cubic xenon (Im-3m, no. 229) by HSE06+D3 → density 2.983 g/cm³, mean distance to the nearest neighbour 4.562 Å, lattice constant a 5.268 Å, shortest distance from Xe to another atom 4.562 Å; vs measured: Xe (ccp, Fm-3m): density = 3.66 g/cm³ (58 K)
C24H15PF6O8S8 (P-1) by rVV10 → density 1.994 g/cm³, mean distance to the nearest neighbour 1.328 Å, lattice constant a 7.130 Å, lattice constant b 9.981 Å, lattice constant c 10.77 Å, mean distance from the P site to its 6 nearest neighbours 1.647 Å; vs measured: a = 7.248, b = 10.268, c = 10.859 Å (270 K, synchrotron X-ray diffraction, on the paper's own axes)
FePdPtAu5 (Pmm2) by DFT-PBEsol (remark: not the ground state) → density 17.56 g/cm³, mean distance to the nearest neighbour 2.769 Å, lattice constant a 3.893 Å, lattice constant b 4.040 Å, lattice constant c 8.072 Å, mean distance from the Pd site to its 12 nearest neighbours 2.804 Å
rhombohedral Rb2K2ZnBi2 (R-3m, no. 166) by DFT-PBEsol → density 3.833 g/cm³, mean distance to the nearest neighbour 3.176 Å, lattice constant a 6.161 Å, lattice constant c 28.96 Å, mean distance from the Rb site to its 6 nearest neighbours 3.779 Å
cubic Co2FeAl (Fm-3m, no. 225), +0.8% biaxial strain in the (110) plane by DFT-PBEsol → density 7.412 g/cm³, mean distance to the nearest neighbour 2.433 Å, shortest distance from Al to its first shell of neighbours 2.435 Å, longest distance from Al to its first shell of neighbours 2.454 Å, strain normal to the (110) plane -0.493 %
monoclinic Sn3TaTeSe7 (Pm, no. 6) by rVV10 → density 6.114 g/cm³, mean distance to the nearest neighbour 2.720 Å, lattice constant a 6.162 Å, lattice constant b 3.841 Å, lattice constant c 13.97 Å, β of the conventional cell 90.33 °
tetragonal NiAl7 (I4/mmm, no. 139) by DFT-r2SCAN → density 3.462 g/cm³, mean distance to the nearest neighbour 2.694 Å, lattice constant a 3.918 Å, lattice constant c 15.47 Å, mean distance from the Al site to its 12 nearest neighbours 2.768 Å
rhombohedral NaScSSe (R3m, no. 160) by DFT-PBEsol → density 3.531 g/cm³, mean distance to the nearest neighbour 2.683 Å, lattice constant a 3.802 Å, lattice constant c 20.17 Å, mean distance from the Sc site to its 6 nearest neighbours 2.639 Å
HgBe4Se2Te3 (R3m) by DFT-HSE06 → density 5.748 g/cm³, mean distance to the nearest neighbour 2.391 Å, lattice constant a 3.958 Å, lattice constant c 49.65 Å, mean distance from the Be site to its 4 nearest neighbours 2.395 Å
cubic TiNiAgAl (F-43m, no. 216) by DFT-r2SCAN → density 6.994 g/cm³, mean distance to the nearest neighbour 2.650 Å, lattice constant a 6.120 Å, mean distance from the Ni site to its 12 nearest neighbours 2.787 Å
monoclinic Pb2BiNbO6 (C2/m, no. 12) by DFT-r2SCAN → density 8.961 g/cm³, mean distance to the nearest neighbour 2.130 Å, lattice constant a 10.10 Å, lattice constant b 5.888 Å, lattice constant c 6.134 Å, β of the conventional cell 124.4 °
tetragonal BF2 (P42/mnm, no. 136) by r²SCAN+rVV10 (remark: doubtful: two programs disagree under rev-vdW-DF2) → density 2.440 g/cm³, mean distance to the nearest neighbour 1.357 Å, lattice constant a 5.207 Å, lattice constant c 2.450 Å, shortest distance from B to another atom 1.357 Å; vs measured: BF2 (monoclinic, P21/c): density = 1.92 g/cm³ (calculated from unit cell)